In the lab, C2H4O2SSe (Pc) shows a = 5.62, b = 5.429 Å (single crystal, 173 K, single-crystal X-ray diffraction, on the paper's own axes).
Task: estimate the r2SCAN+D3(BJ) result for C2H4O2SSe (Pc) (at 3 GPa).
Answer: lattice constant a 5.293 Å, lattice constant b 5.170 Å, lattice constant c 8.343 Å, density 2.811 g/cm³, mean distance to the nearest neighbour 1.280 Å and shortest distance from O to its first shell of neighbours 1.447 Å

Task: estimate the r2SCAN+rVV10 result for PtHfMo2Se8 (P2/m, no. 10) (at 2 GPa).
Answer: density of states within about 0.4 eV of the Fermi level 0.584 states/eV per atom

Q: What does r²SCAN give for BiInRb2Cl6 (R3, no. 146)?
A: The mean electron effective mass is 1.07 electron masses.

Task: estimate the r²SCAN result for NbCs3O8 (I-42m, no. 121) (lattice fixed to that of Rb3NbO8).
Answer: shear modulus (Hill average) 16.82 GPa, Young's modulus (Hill average) 46.31 GPa, elastic constant C11 116.1 GPa, elastic constant C12 68.42 GPa and elastic constant C13 35.82 GPa